Simulation summary

| compound | space group | case | method | remark | result | measured |
|---|---|---|---|---|---|---|
| MnIr2Ge | Fm-3m | - | PBEsol | - | atomic volume 13.9 A^3/atom | - |
| CrCdO2 | R-3m | - | r2SCAN | - | mean density of states in a window of roughly ±0.2 eV centred on E_F 0.348 states/eV per atom; avg. Fermi velocity v_F 3.758 10⁵ m/s; near-E_F spin polarization 63.68 %; maximum spin magnetic moment on a single atom 2.684 μB | - |
| SiN2 | Pa-3 | +2.4% (001) biaxial strain | r2SCAN | - | atomic volume 7.6 A^3/atom | - |
| CdB2O4 | I4/m | - | PBEsol | - | heat of formation -2.02 eV atom⁻¹ | - |
| WRu2Co | Pmm2 | - | r2SCAN+rVV10 | - | atomic volume 13.1 A^3/atom | - |
| Ni3Te4 | C2/m | - | rMS-RPBEl | - | computed bandgap 0.00 eV | - |
| Co5Al | P-62m | under biaxial strain of +2% in the (0001) plane, other dimensions fixed | PBEsol | - | strain energy 12.31 meV per atom; mean in-plane normal stress in the tension-positive convention 9.073 GPa | - |
| Ta5W2 | C2/m | under biaxial strain of -1.5% in the (001) plane, other dimensions fixed | EAM (force field) | - | strain energy 12.19 meV per atom; mean in-plane normal stress in the tension-positive convention -7.765 GPa | - |
| La7O5F11 | C2 | - | PBEsol | - | effective mass of electrons 1.36 m_0 | - |
| In2Al5P3As4 | R3m | under 1 GPa | HSE06 | - | computed smallest direct gap 1.898 eV | - |
| D024 HfPd3 | P6_3/mmc | - | MACE-MPA-0 (machine-learned potential) | - | atomic volume 16.2 A^3/atom | volume = 15.57 Å³/atom (diffraction) |
| PuIn3 | Pm-3m | - | HSE06 | not the ground state; doubtful | magnetization M 1.39 μB/atom | - |